First-principles data

Q: What does PBEsol give for Ca-site Zr in CaYSe₂ (P4/mmm) (on 1 of 8 sublattice sites)?
A: The density of states within about 0.4 eV of the Fermi level is 0.346 states/eV per atom.

Task: estimate the PET-MAD-S 1.6 (machine-learned potential) result for Ag substituting for In in TiAl3-type Pd3In (I4/mmm) (1 in 8).
Answer: substitution energy 1.9 eV

Q: What does r2SCAN+D3(BJ)+SOC give for a (100) slab of LaAg₂Si₂ (I4/mmm) (8.5 Å thick film)?
A: The density of states within about 0.2 eV of the Fermi level is 0.461 states/eV per atom.

Experimentally, undoped AgAlO2 (3-layer polytype, R-3m) has a band gap of 3.2 eV (powder, diffuse reflectance).
Q: What does HSE06 give for B substituting for Al in delafossite AgAlO2 (R-3m) (1 in 7)?
A: The calculated widest gap near the Fermi level is 2.462 eV and the calculated gap between filled and empty levels is 2.462 eV.

Q: What does r2SCAN give for a (010) slab of NpPt (Cmcm) (15.4 Å thick film) (remark: doubtful: the cells may be in different spin or electronic states, so their differences needn't come from the stated change)?
A: The net magnetic moment is 2.0 μB/atom.

Q: What does r2SCAN give for a neutral S monovacancy (next to 3 W) in TaWS₂Se₂ (R3m) (24-atom host supercell)?
A: The density of states within about 0.4 eV of the Fermi level is 0.368 states/eV per atom.

Task: estimate the PBEsol result for a neutral Ti-on-Ta antisite in Ti2TaNbC4 (R-3m) (32-atom cell).
Answer: density of states within about 0.4 eV of the Fermi level 0.295 states/eV per atom

Task: estimate the r2SCAN+D3(BJ)-ATM result for a neutral Ru monovacancy (12-fold site) in Zr₄Ru₇Ge₆ (Im3̄m) (34-atom host supercell, chemical potentials taken from the elemental phases) (remark: doubtful: it includes the strain energy of another functional's geometry).
Answer: formation energy 1.8 eV

Q: What does HSE06 give for Co-site Zn in HfIrCoIn (F4̄3m) (on 1 of 8 sublattice sites)?
A: The density of states within about 0.4 eV of the Fermi level is 0.309 states/eV per atom, the spin polarisation near the Fermi level is 42.78 %, the net spin moment of the cell is 7.298 μB and the largest spin moment on one atom is 1.702 μB.

Q: What does LAK give for a neutral Pd monovacancy (4-fold site) in Y₂Pd₃AgAl₄ (P4̄m2) (30-atom host supercell, chemical potentials taken from the elemental phases) (remark: doubtful: it includes the strain energy of another functional's geometry)?
A: The formation energy is 2.3 eV.

Task: estimate the r2SCAN+D3(BJ) result for an isolated sheet of InRhF₆ (C2/m) (2 layers thick) (remark: doubtful).
Answer: hole mass (harmonic mean over directions) 5.623 m_e

Task: estimate the LDA result for the (100) surface of CsK2CdF5 (Immm) (8.7 Å film).
Answer: calculated band gap 4.1 eV

Q: What does r2SCAN give for a (112̄0) slab of Sr₂NiGe (R3m) (4.2 Å thick film)?
A: The density of states within about 0.2 eV of the Fermi level is 1.169 states/eV per atom.

Q: What does SevenNet-0 (machine-learned potential) give for Ag2TeS3 (Cc)?
A: The formation energy is 0.0 eV/atom.

Task: estimate the vdW-DF result for a (110) slab of BaCaCdPAs (Cmc2₁) (12.7 Å thick film).
Answer: ionization energy 2.6 eV

Measurements on Fe2B (I4/mcm) find an ordered moment of 1.9 μB (tetragonal CuAl2-type, for Fe).
Q: What does HSE06 give for diiron boride (I4/mcm)?
A: The density of states within about 0.2 eV of the Fermi level is 0.215 states/eV per atom, the spin polarisation near the Fermi level is -15.36 % and the largest spin moment on one atom is 2.706 μB.

Q: What does HSEsol give for a (010) slab of AgCuNiSn (Ama2) (13.4 Å thick film)?
A: The work function is 4.5 eV.

Task: estimate the HSE06 result for NaBaCoH₆ (F4̄3m).
Answer: calculated widest gap near the Fermi level 4.387 eV and calculated gap between filled and empty levels 4.387 eV

Task: estimate the TM result for the (11-20) surface of LaYBi2 (R-3m) (9.1 Å film) (remark: doubtful: it includes the strain energy of another functional's geometry).
Answer: surface energy 1.0 J/m2

Task: estimate the SOGGA result for V₂Pt₃Zn (P4/mmm).
Answer: density of states within about 0.2 eV of the Fermi level 0.586 states/eV per atom

Task: estimate the r2SCAN result for a neutral Rb monovacancy in RbKPtTe₂ (Imm2) (40-atom host supercell, chemical potentials taken from the elemental phases).
Answer: formation energy 2.5 eV

Q: What does HSE06 give for a (100) slab of TiTa (P4/nmm) (8.2 Å thick film)?
A: The density of states within about 0.2 eV of the Fermi level is 0.932 states/eV per atom.

Task: estimate the PET-OMat-S (machine-learned potential) result for CeYRh₂P₂ (Pc).
Answer: volume 19 Å³/atom

Q: What does PET-MAD-S 1.6 (machine-learned potential) give for Sc-site La in Sc₄C₃ (I4̄3d) (on 1 of 16 sublattice sites)?
A: The substitution energy is 2.0 eV.